Calculated properties

HSE predicts that CaBeO2 (space group P3121) has a theoretical smallest valence-to-conduction band separation at the same k-point of 7.08 eV.
HSE gives K2CuTaS4 (space group Fddd, #70) a theoretical smallest valence-to-conduction band separation at the same k-point of 3.52 eV and a theoretical band gap including spin-orbit coupling of 3.39 eV.
HSE gives MgZn3Te4 (space group I-42m, #121) a theoretical smallest valence-to-conduction band separation at the same k-point of 2.39 eV. As measured, MgZn3Te4 (alloy, F-43m) has a band gap of 2.4 eV (UV-vis-NIR transmittance).
HSE gives Cu2BeCl4 (space group I-42m) a theoretical smallest valence-to-conduction band separation at the same k-point of 4.05 eV.
HSE predicts that hexagonal CaAl2O4 has a theoretical smallest valence-to-conduction band separation at the same k-point of 5.99 eV.
HSE gives Ca3AsN (space group Pm-3m, #221) a theoretical smallest valence-to-conduction band separation at the same k-point of 1.50 eV and a theoretical band gap including spin-orbit coupling of 1.44 eV.
r2SCAN+U gives double perovskite La2NiTiO6 a theoretical smallest valence-to-conduction band separation at the same k-point of 3.52 eV and a theoretical band gap including spin-orbit coupling of 3.49 eV.
HSE predicts that Rb2Te3 (space group Pnma, #62) has a theoretical smallest valence-to-conduction band separation at the same k-point of 1.63 eV and a theoretical band gap including spin-orbit coupling of 1.36 eV.
HSE06+D3 predicts that chalcopyrite CuAlS2 (space group I-42d) has a theoretical smallest valence-to-conduction band separation at the same k-point of 3.13 eV, a mass density of 3.58 g/cc and an energy relative to competing phases of -50 meV/atom. As measured, it has a band gap of 3.49 eV (chalcopyrite, direct) and a density of 3.47 g/cm³ (chalcopyrite).
HSE gives ScInSe2 (space group R-3m, #166) a theoretical smallest valence-to-conduction band separation at the same k-point of 1.52 eV and a theoretical band gap including spin-orbit coupling of 0.51 eV.
r2SCANh predicts that Al2Te4O11 (space group P2_1, #4) (NM calculation) has a theoretical smallest valence-to-conduction band separation at the same k-point of 4.07 eV and a mass density of 5.08 g/cc.
r2SCAN+U gives Ca2AgMn2V3O12 (space group I41/acd) a theoretical smallest valence-to-conduction band separation at the same k-point of 2.18 eV.
r²SCAN predicts that Y4Ru4O13F (space group Imm2, #44) has a theoretical smallest valence-to-conduction band separation at the same k-point of 0.46 eV.
HSE predicts that Gd3Y13O24 (space group P1, #1) has a theoretical smallest valence-to-conduction band separation at the same k-point of 5.54 eV and a theoretical band gap including spin-orbit coupling of 5.50 eV.
HSE gives Zr3SnO7 (space group P2_1/m, #11) a theoretical smallest valence-to-conduction band separation at the same k-point of 3.98 eV and a theoretical band gap including spin-orbit coupling of 3.71 eV.
HSE gives Cd2ZnSe3 (space group Imm2, #44) a theoretical smallest valence-to-conduction band separation at the same k-point of 1.65 eV, a theoretical band gap including spin-orbit coupling of 1.53 eV, a mass density of 5.42 g/cc and an energy relative to competing phases of 8 meV/atom. In experiments on Cd2ZnSe3 (alloy, P63mc), the band gap is 1.99 eV (295 K, photoluminescence).
HSE06+D3 gives Li2CdSnTe4 (space group I-4, #82) a theoretical smallest valence-to-conduction band separation at the same k-point of 2.05 eV, a theoretical band gap including spin-orbit coupling of 1.56 eV, a mass density of 5.10 g/cc and an energy relative to competing phases of 28 meV/atom.
HSE predicts that CuMgVO4 (space group Cmcm, #63) has a theoretical smallest valence-to-conduction band separation at the same k-point of 3.04 eV, a mass density of 4.34 g/cc and an energy relative to competing phases of 32 meV/atom.
HSE predicts that LuO2H (space group R-3m, #166) has a theoretical smallest valence-to-conduction band separation at the same k-point of 5.65 eV, a theoretical band gap including spin-orbit coupling of 5.57 eV, a mass density of 7.49 g/cc and an energy relative to competing phases of 87 meV/atom.
r²SCAN gives Ca2Mn3O8 (space group R-3m, #166) a theoretical smallest valence-to-conduction band separation at the same k-point of 2.10 eV.
HSE predicts that scheelite-type SmVO4 (remark: 4f levels left out) has a theoretical smallest valence-to-conduction band separation at the same k-point of 4.55 eV and a theoretical band gap including spin-orbit coupling of 4.49 eV.
r2SCAN+rVV10 gives stannite Cu2CdGeSe4 a theoretical smallest valence-to-conduction band separation at the same k-point of 0.17 eV. In experiments on it, the band gap is 1.29 eV (300 K).
HSE predicts that L-Mg2NF has a theoretical smallest valence-to-conduction band separation at the same k-point of 3.67 eV.
HSE gives Sn2As2Te5 (space group P-3m1, #164) a theoretical smallest valence-to-conduction band separation at the same k-point of 0.31 eV and a theoretical band gap including spin-orbit coupling of 0.00 eV.
HSE predicts that Cu4HfTe4 (space group I-42m) has a theoretical smallest valence-to-conduction band separation at the same k-point of 2.25 eV and a theoretical band gap including spin-orbit coupling of 1.87 eV.
HSE predicts that Rb2MgCl4 (space group I4/mmm, #139) has a theoretical smallest valence-to-conduction band separation at the same k-point of 6.46 eV.
HSE gives PbAs2O6 (space group P-31m, #162) a theoretical smallest valence-to-conduction band separation at the same k-point of 4.24 eV and a theoretical band gap including spin-orbit coupling of 3.67 eV.
HSE predicts that SrMg2As2 (space group P-3m1) has a theoretical smallest valence-to-conduction band separation at the same k-point of 2.32 eV and a theoretical band gap including spin-orbit coupling of 1.85 eV.
HSE gives Ag2HgSnSe3S (space group Cm) a theoretical smallest valence-to-conduction band separation at the same k-point of 0.60 eV and a theoretical band gap including spin-orbit coupling of 0.54 eV.
r2SCAN+rVV10 predicts that CdZn2Te3 (space group Cc, #9) has a theoretical smallest valence-to-conduction band separation at the same k-point of 1.56 eV.
HSE gives Na2MgSnTe4 (space group C2, #5) a theoretical smallest valence-to-conduction band separation at the same k-point of 1.95 eV and a theoretical band gap including spin-orbit coupling of 1.49 eV.
HSE predicts that Ba2Sc2O5 (space group C2/m, #12) has a theoretical smallest valence-to-conduction band separation at the same k-point of 5.43 eV.